Calculated properties

ordered Sn0.5Ge0.5Te (Cm, no. 8) by LDA → computed band gap 0.2 eV
TiMoS4 (P-6m2, no. 187), +1.5% uniaxial strain along [1-100] by GFN1-xTB (tight binding) (remark: doubtful: it relaxed to a cell whose proportions differ from the given one's by over 8%) → computed band gap 0.1 eV
Ge2ZrSiO6 (Amm2, no. 38) by r2SCAN+rVV10 → computed band gap 2.9 eV
ordered In0.5Ga0.5S (R3m, no. 160) by r2SCAN+D3(BJ) → computed band gap 1.4 eV
low quartz (silica), +1.2% biaxial strain in the (10-10) plane by mBJ → computed band gap 8.1 eV [measured: unstrained SiO2 (α-quartz, P3121): band gap = 8.9 eV]
GeTi2O6 (C222, no. 21) by HSEsol → computed band gap 5.3 eV
PbAl2HfO6 (R32, no. 155), on the lattice of BaAl2HfO6 by HSE06@PBE → computed band gap 3.8 eV
ZrWAlC (P-3m1), P3m1 order with 17% unlike pairs by PBE → computed band gap 0.0 eV
delafossite copper tantalum nitride (R-3m, no. 166) by WC → computed band gap 0.4 eV [measured: band gap = 1.5 eV (delafossite, powder, diffuse reflectance)]
CdCO (I2_12_12_1, no. 24), +2% biaxial strain in the (001) plane by PBE → computed band gap 0.2 eV
monoclinic cadmium orthotellurate, +2% biaxial strain in the (001) plane by RPBE → computed band gap 0.5 eV
cubic CsPbBr3 (Pm-3m), at 1 GPa by GW (G0W0 from PBE) → computed band gap 2.5 eV